Crystal; Symmetry; Case; Method; Formation energy from the elements [eV atom⁻¹]; measured
MnZr3S8; R-3m; -; r²SCAN+rVV10; -1.48; -
orpiment (As2S3); -; -; r²SCAN+rVV10; -0.17; formation enthalpy -91.61 kJ/mol (298 K, fluorine bomb calorimetry)
orthorhombic RuGa2; #70; -; r²SCAN; -0.44; formation enthalpy -123 kJ/mol (give or take 0.017, by direct synthesis calorimetry)
triclinic Hf27Zr26MoN54; #2; -; GGA-PBEsol; -1.88; -
CuAu-ordered GaAs0.5P0.5; #115; -; HSE; -0.48; -
cubic Cr2Co21B6; #225; -; r²SCAN; -0.08; -
orthorhombic Sc3CuSi2; #62; -; r²SCAN; -0.70; -
monoclinic AgInMo2O8; #15; -; HSE; -1.67; -
tetragonal AgCdAlTe3; #122; -; r²SCAN; -0.48; -
LaMn2Si2; I4/mmm; -; r²SCAN; -0.63; -
monoclinic BaSrGdBiO6; #4; -; r²SCAN+rVV10; -2.69; -
tetragonal Zr2SiAsTe2; #115; -; r²SCAN; -0.96; -
Yb2Te5O13; P-1; -; r²SCAN; -1.74; -
orthorhombic MoNi2Rh; #25; -; r²SCAN; -0.10; -
monoclinic PdAu2; #12; -; r²SCAN+rVV10; -0.10; -
orthorhombic MnIr3Al4; #47; -; r²SCAN; -0.83; -
tetragonal Ba3Nb2O7; #139; -; HSE; -2.85; -
C12A7 electride (Ca6Al7O16); -; -; r²SCAN; -3.27; -
FeB-type NdPt; -; -; r²SCAN; -1.25; formation enthalpy -208.8 kJ/mol (direct synthesis calorimetry at 1477 K)
Fe64Si63Sb; Pm-3m; no spin; r²SCAN; -0.24; -
Co5Au3; Cmmm; -; r²SCAN; 0.18; -
orthorhombic InRhO3; #62; -; r²SCAN; -1.33; -
orthorhombic Mg3TeSe2; #36; -; r²SCAN+rVV10; -1.30; -
hexagonal HfCu2; #191; -; r²SCAN; -0.14; -
PbZrO3; I4/m; -; r²SCAN; -2.65; -
orthorhombic GaAsSe; #55; -; r²SCAN+rVV10; -0.48; -
rhombohedral Ba2Mg17; #166; -; r²SCAN; -0.07; -
tetragonal ordered In0.5Al0.5P; #115; -; r²SCAN; -0.55; -
orthorhombic Sb2Se2S; #62; -; r²SCAN+rVV10; -0.29; -
CuAl2-type Ta2Ni; #140; -; r²SCAN; -0.25; -
monoclinic MnPtO4; #14; -; r²SCAN; -1.31; -
CrB-type LaGa; -; -; r²SCAN; -0.69; -